Q: What does AM05 give for trigonal NbSiC2 (#156) (+0.75% uniaxial strain along [1-100])?
A: The density of states within about 0.4 eV of the Fermi level is 0.409 states/eV per atom.

Q: What does r²SCAN+rVV10 give for hexagonal TiAs (titanium arsenide) (#194) (-1.5% uniaxial strain along [1-100], other dimensions held)?
A: The density of states within about 0.2 eV of the Fermi level is 0.452 states/eV per atom.

Task: estimate the revTPSS result for cubic Lu4Bi3P (#221) (remark: doubtful).
Answer: shear modulus (Hill average) 43.15 GPa, Young's modulus (Hill average) 106.7 GPa, elastic constant C11 169.7 GPa, elastic constant C12 16.04 GPa, elastic constant C44 28.73 GPa and Poisson's ratio (Hill average) 0.236

Task: estimate the r2SCAN result for cubic Ba3NSb (#221) (on the lattice of Sr3NSb) (remark: without LO-TO splitting).
Answer: highest zone-center phonon 147 cm⁻¹

Task: estimate the WC result for tetragonal ordered In0.2Ga0.8As (#82).
Answer: volume 23.9 Å³ per atom

Q: What does MACE-MPA-0 (machine-learned potential) give for orthorhombic W3Re (#71) (+1.5% uniaxial strain along [001])?
A: The lowest optical phonon at the zone centre (negative if imaginary) is 96.19 cm⁻¹.

Q: What does PBE+U give for orthorhombic LiMnSnO4 (#74)?
A: The largest spin moment on one atom is 3.880 μB.

Q: What does PBE give for trigonal VSTe (#164) (remark: doubtful: it includes the strain energy of another functional's geometry)?
A: The formation energy is -0.55 eV per atom.

Task: estimate the PET-OMat-S (machine-learned potential) result for orthorhombic Ga2AlSb3 (#44).
Answer: volume 30.1 Å³ per atom

Task: estimate the PET-OMat-S (machine-learned potential) result for hexagonal PdPt5 (#187).
Answer: formation energy 0.04 eV per atom

Q: What does PBEsol give for trigonal ordered CdS0.5Se0.5 (#156) (remark: without LO-TO splitting)?
A: The highest zone-center phonon is 262 cm⁻¹.

Task: estimate the r2SCAN result for orthorhombic CrMnTe2 (#44).
Answer: computed band gap 0.00 eV

Q: What does PBEsol give for hexagonal CaCdPb (#189)?
A: The volume is 27.0 Å³ per atom.

Q: What does MS2 give for spinel V3O4 (+2.4% biaxial strain in the (001) plane, other dimensions held)?
A: The density of states within about 0.4 eV of the Fermi level is 0.329 states/eV per atom, the spin polarisation near the Fermi level is 99.18 %, the largest spin moment on one atom is 2.223 μB, the energy relative to the unstrained cell is 1.223 meV/atom and the mean in-plane stress, positive in tension is 7.887 GPa.

In the lab, BaSi2 (orthorhombic, Pnma) shows a highest zone-centre phonon of 486 cm⁻¹ (film, Raman microscopy).
Task: estimate the PBE+D3 result for trigonal barium disilicide (remark: without LO-TO splitting).
Answer: highest zone-center phonon 403 cm⁻¹

Task: estimate the MACE-MPA-0 (machine-learned potential) result for trigonal Al2InGa3As6 (#157) (+0.8% biaxial strain in the (0001) plane).
Answer: lowest optical phonon at the zone centre (negative if imaginary) 58.24 cm⁻¹